First-principles data

When K3Nb2Cl15 in C2 is calculated with r2SCAN+rVV10, the calculated energy band gap is 2.20 eV. When LuIrAl in Pnma is calculated with r2SCAN, for the best-conducting or the mean polarisation, the ħω_p of the lowest plasmon (most conductive polarisation or polarisation average) is 16.78 eV. When Ca4Rh3H12 in Im-3m is calculated with DFT (r2SCAN), the 300 K resistivity of 8-nm-wide square nanowires calculated with the r²SCAN functional is 9.4 micro-ohm cm. When Dy2Pt4Ga3 in Cmce is calculated with PBEsol, at 300 K with vibrations, the vibrationally corrected PBEsol equilibrium volume at room temperature is 17.59 A^3/atom. We ran r2SCAN+rVV10 on La2GeI2 in R-3m and found that its cell volume per atom is 37.5 A^3/atom. In experiments on it, the volume is 37.51 Å³/atom (diffraction). When Al2Si2O7 in P-31m is calculated with hybrid DFT (HSE06), the formation enthalpy is -3.01 eV/atom. Experiment gives Al2Si2O7 (metakaolinite) a formation enthalpy of -792.7 kcal/mol, or -3.125 eV/atom (298 K). When Cs2NaYH6 in Fm-3m is calculated with r2SCAN+rVV10, the cell volume per atom is 19.3 A^3/atom. When Rb4ZnSbCl3 in Pmn2_1 is calculated with an optimally tuned hybrid (PBE-based), the optimally tuned αSR is 26.9 % and the spread of the Wannier function used for tuning is 4.37 Å². When NaLa2Zn5Br2 in R-3m is calculated with DFT (r2SCAN), the calculated density is 5.73 g/cm3, the energy above the convex hull of competing phases is 41 meV/atom, the cohesive energy per atom is 2.78 eV/atom and the density of states at the Fermi energy is 0.19 per eV per atom. When CdSnAsP in I212121 is calculated with r2SCAN+rVV10, the calculated Kane energy at the minimum direct band gap is 4.09 eV and the calculated offset of the absorption edge above Eg is 0.21 eV. When PdH in Pm-3m is calculated with DFT (r2SCAN), the formation enthalpy is 0.01 eV/atom. When SrPd2In2 in I4/mmm is calculated with DFT-PBEsol, the magnetic moment is 0.00 μB/atom.